Calculated properties

Q: What does DD-r²SCANH with spin-orbit coupling give for Pt3Sn2Se6 [P3m1, #156]?
A: The theoretical bandgap energy is 0.86 eV.

When Bi2MoO6 (orthorhombic Aurivillius, Pca21) is measured, the band gap is 2.54 eV (powder, UV-vis diffuse reflectance).
Task: estimate the HSE06 hybrid DFT result for Bi2MoO6 [Fmm2, #42].
Answer: theoretical bandgap energy 3.84 eV

Q: What does r²SCAN+rVV10 give for CaAuZn2P2 [P63/mmc, #194]?
A: The theoretical bandgap energy is 0.00 eV.

Q: What does HSE06 hybrid DFT give for MgTi5Sb2O16 [Cmmm, #65]?
A: The theoretical bandgap energy is 3.48 eV.